Computed values

| Crystal | Symmetry | System | Functional | Calculated band gap [eV] | experimental value |
|---|---|---|---|---|---|
| tetragonal CN8Si5 | I-4, tetragonal | -1.5% [001] uniaxial strain, lateral dimensions fixed | DFT (LDA) | 2.17 | - |
| trigonal HfS3Se3Sn2 | P3m1, trigonal | - | DFT-HSE06 | 1.32 | - |
| In6TeSe2S3 | Cm | -3.6% uniaxial strain along [100] | HSE06@PBE | 1.22 | - |
| SrTiO3 | P4mm | - | DFT-PBE | 1.93 | SrTiO3 (perovskite, Pm-3m): band gap = 3.25 eV (ellipsometry) |
| ilmenite CdSnO3 | R-3 | +4.5% biaxial strain in the (11-20) plane, other dimensions held | PBE+D3 | 0.65 | unstrained CdSnO3 (ilmenite, R-3): band gap = 3.07 eV |
| trigonal EuN2Sn | P3m1, trigonal | (0001) biaxial strain, ε∥ = +1.6%, ε⊥ = 0 | DFT-PBEsol | 0.00 | - |
| Zn3WN4 | Pmn21 | - | PBE0@PBE | 4.62 | band gap = 4.0 eV (powder, diffuse reflectance) |
| beta-silicon nitride | - | ε_biax = +1% in the (0001) plane | HSE06@PBE | 5.86 | unstrained Si3N4 (amorphous): band gap = 5.0 eV (approximate value) |